{"compound": "WCr2Si6 (001)", "space_group": "C222, orthorhombic", "system": "19.2 Å film", "method": "DFT-PBEsol", "remark": "doubtful", "electron work function [eV]": 4.3}
{"compound": "CoNiGe2 (010)", "space_group": "Pmc2_1, orthorhombic", "system": "5.9 Å film", "method": "DFT-PBE", "electron work function [eV]": 4.3}
{"compound": "In (001)", "space_group": "I-43d, cubic", "system": "5.6 Å film", "method": "DFT (LDA)", "remark": "doubtful", "electron work function [eV]": 4.1, "lab value": "In (I4/mmm): work function 4.12 eV"}
{"compound": "AgAu2 (010)", "space_group": "Immm, orthorhombic", "system": "4.1 Å film", "method": "PBE+D3(BJ)", "electron work function [eV]": 4.9}
{"compound": "BiCu (11-20)", "space_group": "P6_3/mmc, hexagonal", "system": "6.6 Å film", "method": "DFT-PBE", "electron work function [eV]": 4.3}
{"compound": "LaAu2", "space_group": "P6/mmm", "system": "(10-11) surface, 13.5 Å film", "method": "DFT-r2SCAN", "electron work function [eV]": 3.2}
{"compound": "MoP", "space_group": "P63/mmc", "system": "(10-10) surface, 11.0 Å film", "method": "DFT-PBE", "electron work function [eV]": 4.7}
{"compound": "δ-WN (11-20)", "space_group": "P-6m2, hexagonal", "system": "4.3 Å film", "method": "DFT-PBE", "electron work function [eV]": 4.4, "lab value": "WN (phase not stated): work function 5 eV (capacitor top electrode material)"}
{"compound": "Ru2P", "space_group": "Pnma", "system": "(010) surface, 7.7 Å film", "method": "DFT-PBEsol", "electron work function [eV]": 5.0}
{"compound": "B2 CoAl", "space_group": "Pm-3m", "system": "(110) surface, 12.1 Å film", "method": "DFT-PBEsol", "electron work function [eV]": 4.9}
{"compound": "ZrO2", "system": "(100) film, about 7 Å thick, with S for the outermost O", "method": "DFT-r2SCAN", "electron work function [eV]": 4.4}
{"compound": "WMoS2Se2", "system": "Se-site Cl in a sheet, under +2.25% of biaxial strain in its plane, 8.33% Cl", "method": "DFT-PBEsol", "remark": "doubtful", "electron work function [eV]": 4.2}
{"compound": "HfZrTiN3", "space_group": "P3m1", "system": "(11-20) surface, 4.7 Å film", "method": "DFT-PBEsol", "electron work function [eV]": 3.3}
{"compound": "CrB4 (110)", "space_group": "Immm, orthorhombic", "system": "4.9 Å film", "method": "DFT-PBEsol", "remark": "doubtful", "electron work function [eV]": 5.3}
{"compound": "Sr2AgO4", "space_group": "I4/mmm", "system": "(001) surface, 18.7 Å film", "method": "DFT (LDA)", "electron work function [eV]": 4.5}
{"compound": "C16 Zr2Fe (101)", "system": "10.4 Å film", "method": "DFT-PBE", "electron work function [eV]": 3.7}